Computed values

At the HSE12s level, GdLiO2 [R-3m] shows a directionally averaged hole effective mass (harmonic mean) of 1.175 m0 and a largest on-site spin moment of 6.959 μB.
At the DFT-r2SCAN level, Nb2WMo9 [Immm, #71] shows a mean W–neighbor distance (8 nearest neighbors) of 2.744 angstrom.
At the HSE03 level, Co2NiAl [P4/mmm, #123] (remark: without LO-TO splitting) shows a highest phonon wavenumber at q = 0 (without LO–TO splitting) of 337 1/cm.
According to DFT (LDA), AsFCl2 [Cm, #8] (at a pressure of 1.5 GPa) has a cell volume per atom of 20.4 A^3/atom.
According to DFT-PBEsol, HfNb2Ti3N6 [P312, #149] has a ΔHf of -1.43 eV per atom.
According to AM05, LaCu2SnGe [I4mm] has a ΔHf of -0.52 eV per atom.
According to DFT-PBEsol, InAl4As4Sb [R3m, #160] (remark: without LO-TO splitting) has a highest phonon wavenumber at q = 0 (without LO–TO splitting) of 370 1/cm.
At the DFT-PBEsol level, LuGaO3 [R32, #155] shows a cell volume per atom of 11.6 A^3/atom.
According to SevenNet-0 (machine-learned potential), Ac4N2O2BrCl [C222] has a cell volume per atom of 24.5 A^3/atom.
At the DFT-PBEsol level, InGa3As2Sb2 [R3m, #160] (lattice fixed to that of InAl3As2Sb2) (remark: without LO-TO splitting) shows a highest phonon wavenumber at q = 0 (without LO–TO splitting) of 247 1/cm.
According to DFT-PBEsol, Ta2CSb [P63/mmc, #194] has an incompressibility of 195 GPa.
At the TM level, Zr2RuIn [P4/mmm] (at 16 GPa) shows a cell volume per atom of 17.7 A^3/atom.
Experiment gives unstrained SiC (P3m1) a volume of 10.35 Å³/atom (diffraction). At the DFT-PBEsol level, 33R-silicon carbide ((0001) biaxial strain, ε = +3%) shows a cell volume per atom of 10.9 A^3/atom.
Measurements on Fe2CoSi (F-43m) find a saturation moment per atom of 1.3 μB (polycrystal, 1.8 K, SQUID magnetometry). At the DFT-r2SCAN level, Fe2CoSi [C2/m, #12] shows a magnetic moment per atom of 1.52 μB/atom.
According to DFT-PBEsol, La3N2S [P-3m1, #164] has an electronic density of states near the Fermi level (within about 0.2 eV) of 0.242 states/eV per atom, a Hill shear modulus of 58.11 GPa, a VRH-averaged elastic modulus E of 149.1 GPa, an elastic stiffness c11 of 183.4 GPa, an elastic stiffness c12 of 75.72 GPa and an elastic stiffness c13 of 80.91 GPa.
According to HSE12, Hf2In2N [R-3m, #166] (at a pressure of 4 GPa) has a theoretical energy gap of 0.00 eV.
At the PET-MAD-S 1.6 (machine-learned potential) level, Li2ZnSiSe4 [I-4, #82] shows a ΔHf of -1.00 eV per atom.
According to DFT-HSE06, HfReB2 [Amm2, #38] (remark: doubtful: it includes the strain energy of another functional's geometry) has a ΔHf of -0.62 eV per atom.
At the PET-OMat-S (machine-learned potential) level, Mg5PdZn [P4/mmm] (remark: without LO-TO splitting) shows a highest phonon wavenumber at q = 0 (without LO–TO splitting) of 283 1/cm.
At the DFT-PBEsol level, copper aluminum ditelluride [R3m, #160] (+4.5% [1-100] uniaxial strain) shows a cell volume per atom of 27.3 A^3/atom.
At the PET-OMat-S (machine-learned potential) level, CaAuInGa [C2/m] shows a cell volume per atom of 22.5 A^3/atom.
At the MACE-MPA-0 (machine-learned potential) level, Au2ZnSiTe4 [I-4, #82] shows a ΔHf of -0.15 eV per atom.
According to DFT-HSE06, Pd2In3 [P-3m1] (+2.4% uniaxial strain along [0001], other dimensions held) has a theoretical energy gap of 0.00 eV.
According to DFT-HSE06, RbK3S2 [P-4m2, #115] has a theoretical energy gap of 3.12 eV.
According to DFT (LDA), Sc3Zn [I4/mmm, #139] has a cell volume per atom of 19.4 A^3/atom.
According to DD-RSH-CAM, CaMgAsN3 [P21] has a theoretical energy gap of 4.87 eV.
According to DFT (LDA), HfZr3Se6Te2 [P3m1, #156] has an electronic density of states near the Fermi level (within about 0.4 eV) of 0.242 states/eV per atom.
At the SevenNet-l3i5 (machine-learned potential) level, Au2Cu3AgIn2 [C222, #21] shows a ΔHf of -0.05 eV per atom.
At the DFT-PBEsol level, MgZnPt2O6 [R3, #146] (remark: doubtful) shows an average ε∞ of 9.849 and a directionally averaged long-wavelength refractive index of 3.138.
At the SOGGA level, KLi2CuO2 [I4/mmm] shows a theoretical Eg (direct) of 2.791 eV.
At the DFT-PBEsol level, Ga3Al2BAs6 [P3m1, #156] (+1.6% biaxial (0001) strain at constant perpendicular cell length) shows an E(ε) − E(0) of 5.968 meV/atom and a mean biaxial stress (tension positive) of 2.712 GPa.
In experiments on unstrained Ag2GeS3 (Cmc21), the volume is 22.06 Å³/atom (diffraction). At the DFT-HSE06 level, Ag2GeS3 [Cc, #9] ((010) biaxial strain, ε = +0.5%) shows a cell volume per atom of 22.7 A^3/atom.